First-principles data

PBEsol gives Ag₂Sc (I4/mmm, No. 139) a bulk modulus of 104 GPa.
Experimentally, CdS (wurtzite, P63mc) has a bulk modulus of 62.7 GPa. AM05 gives cubic cadmium sulfide (F4̄3m, No. 216) a bulk modulus of 58 GPa.
PET-OMAD-S (machine-learned potential) predicts that C₂MoSi (R3m, No. 160) has a bulk modulus of 215 GPa.
PET-OMat-S (machine-learned potential) predicts that AgIr₂Rh (P3m1, No. 156) has a bulk modulus of 211 GPa.
r2SCAN predicts that AlPt₂Ti (P4mm, No. 99) has a bulk modulus of 174 GPa.
PBEsol predicts that antifluorite lithium selenide (Fm3̄m, No. 225) (under biaxial strain of +1% in the (001) plane) has a bulk modulus of 33 GPa.
When SrSe (Fm-3m) at ambient pressure is measured, the bulk modulus is 45.2 GPa (powder). PBEsol predicts that rock-salt strontium selenide (under 2 GPa pressure) has a bulk modulus of 54 GPa.
PBEsol predicts that ZrNb2B6 (R-3m) has a bulk modulus of 284 GPa.
PET-OMAD-S (machine-learned potential) gives NiAsS (P213) a bulk modulus of 119 GPa.
In experiments on YS (Fm-3m), the bulk modulus is 93 GPa (powder, high-pressure energy-dispersive XRD). PET-OMat-S (machine-learned potential) gives rock-salt yttrium monosulfide (Fm3̄m, No. 225) a bulk modulus of 92 GPa.
PET-OMat-S (machine-learned potential) gives RhRu₂Ta (P4/mmm, No. 123) a bulk modulus of 256 GPa.
LDA predicts that Cs2GeH6 (Fm-3m) has a bulk modulus of 28 GPa.
PET-OMAD-S (machine-learned potential) gives Cs₂F₆InNa (Fm3̄m, No. 225) a bulk modulus of 37 GPa.
PBEsol predicts that LiNi₂Si (Fm3̄m, No. 225) has a bulk modulus of 166 GPa.
PBEsol predicts that Zn2SO (P-4m2) has a bulk modulus of 103 GPa.
In the lab, CsCl (CsCl structure, Pm-3m) at ambient pressure shows a bulk modulus of 17.3 GPa (300 K). LDA gives α-CsCl (Pm-3m) (at 6 GPa) a bulk modulus of 53 GPa.